Simulation summary

r2SCAN predicts that a (130)-oriented surface of As2Ba2Mg (Ibam) has a surface energy γ of 0.59 J m-2. r2SCAN gives a (210)-oriented surface of C15 Cu2Mg a work function φ of 3.91 eV. BEEF-vdW, on RPBE's structures predicts that a (100)-oriented surface of In3IrNi5PbSn2 (Pmm2) has a BEEF-vdW hydrogen adsorption energy E_ads of -0.52 eV, a BEEF-vdW sulfur adsorption energy E_ads of -1.42 eV and a BEEF-vdW adsorption energy of H relative to that of S of 0.90 eV. r2SCAN+rVV10 predicts that Sr3Sb4 (Fdd2) has a volumetric mass density of 5.14 g/cm3, an E_hull (compound itself excluded from the hull) of 11 meV atom⁻¹ and a crystal binding energy relative to isolated atoms of 3.43 eV per atom. r2SCAN gives CPbZr3 (Pnma) (slab: large) (remark: −4.13 eV on another face) a meta-GGA (r2SCAN) adsorption energy for *O of -3.751 eV. r2SCAN gives a (10-12)-oriented surface of GaN2Ti3 (P6_3/mmc) a surface energy γ of 1.97 J m-2. r2SCAN, for its lowest face predicts that Ga2Sm5Te2 (Cmce) has a surface energy of 0.46 J m-2 and a Φ of 3.53 eV. r2SCAN+U gives MgNiO9Ti3Zn (P3) a formation energy of -2.80 eV per atom. r2SCAN+rVV10, against HSE06's band edges predicts that the O interstitial in BiIn3S4 (Cc) has an EC − ED of 0.49 eV and an ionisation energy of the defect's deepest level with respect to the closer band edge of 0.49 eV. r2SCAN+rVV10 predicts that a (001)-oriented surface of O3Rb2Ti (Cmcm) has a surface energy γ of 0.67 J m-2. RPBE predicts that B3Mo (R-3m) has a RPBE adsorption energy of H of -1.02 eV, a ΔE_ads(OH) at the RPBE level of -1.44 eV and a relative adsorption energy Ead(H) − Ead(OH) at the RPBE level of 0.42 eV. the study of adsorption in BEEF-vdW (on RPBE's structures) gives the (100) surface of ZrTi3N4 (Pm-3m) a σ_BEEF-vdW(ΔE_ads(O)) of 0.37 eV. r2SCAN gives the (111) surface of LaPdSn2 (Cmcm) a surface energy γ of 0.88 J m-2. In experiments on O3SrTi (cubic perovskite, Pm-3m), the ionisation energy is 7.5 eV ((001) face, photoelectron spectroscopy). r2SCAN predicts that a (11-20)-oriented surface of O3SrTi (R-3) has an E_vac − E_VBM of 6.06 eV. HSE06 gives Bi3SbTe6 (P2_1/m) a calculated min. direct gap of 1.01 eV and a calculated SOC-corrected band gap of 0.55 eV. G₀W₀@r2SCAN (with r2SCAN's spin-orbit coupling added) predicts that ordered Cd0.75Zn0.25Se (P-43m) has a calculated direct QP gap (G₀W₀+SOC) of 1.77 eV and a calculated energy difference between the lowest direct and fundamental quasiparticle gaps (G₀W₀ including spin–orbit coupling) of 0.00 eV. r2SCAN+rVV10, against HSE06's band edges predicts that Co on W's site in 2H-WS2 (P63/mmc) has an acceptor charge transition level referenced to the VBM of 0.72 eV and an ionisation energy of the defect's deepest level with respect to the closer band edge of 0.72 eV. r2SCAN, against HSE06's band edges predicts that the Ni interstitial in Al2GeMgN4 (I-42m) has an EC − ED of 2.48 eV and an ionisation energy of the defect's deepest level with respect to the closer band edge of 2.23 eV. r2SCAN predicts that a (201)-oriented surface of AgSbTe (Pnma) has a work function φ of 4.46 eV. r2SCAN gives TiRh2 (Cmmm) an average volume per atom of 14.2 Å^3/atom. r2SCAN gives a (107)-oriented surface of Ag2LiMg2 (I4/mmm) a work function φ of 3.63 eV. B3LYP predicts that Pb8ZrTi15O48 (Cm) has a calculated electronic band gap of 2.47 eV. r2SCAN predicts that the (102) surface of Ni4Ta2O9 (Pbcn) has a surface energy γ of 1.40 J m-2. the study of doping limits (r2SCAN, against HSE06's band edges) gives As2CaO6 (P-31m) a depth of the n-type pinning level below the bottom of the conduction band of 0.77 eV and a p-type doping limit above the VBM of 1.50 eV. r2SCAN predicts that C3O3Rb (C2/m) has a formation energy of -1.01 eV per atom. r2SCAN+rVV10 gives a (20-1)-oriented surface of RhSi2Y2 (C2/m) a work function φ of 3.00 eV. r2SCAN predicts that GeO5Pb3 (P2_1) has a volumetric mass density of 8.28 g/cm3 and a crystal binding energy relative to isolated atoms of 4.42 eV per atom. r2SCAN predicts that Fe3MnTi2 (P6_3/mmc) has a bulk modulus B of 124 GPa. band alignment in G0W0 (on r2SCAN's bands) predicts that the (11-20) surface of Ba6SrZr(BO3)6 (R-3) (remark: about 1.2 eV more on a face of like energy) has a G₀W₀ ionization energy (IE) of the lowest-energy facet of 5.57 eV and a G0W0 electron affinity of the most stable surface of -1.49 eV. PBEsol gives a (141)-oriented surface of Si5V6 (Ibam) a surface energy γ of 2.57 J m-2. r2SCAN gives a (110)-oriented surface of Mg4Mn5O18Te3 (P-1) (remark: may be polar) a surface energy γ of 0.96 J m-2. In experiments on Bi2HgS4 (C2/m), the volume is 25.32 Å³/atom (diffraction). r2SCAN+rVV10 gives grumiplucite (Bi2HgS4) (C2/m) an average volume per atom of 25.3 Å^3/atom.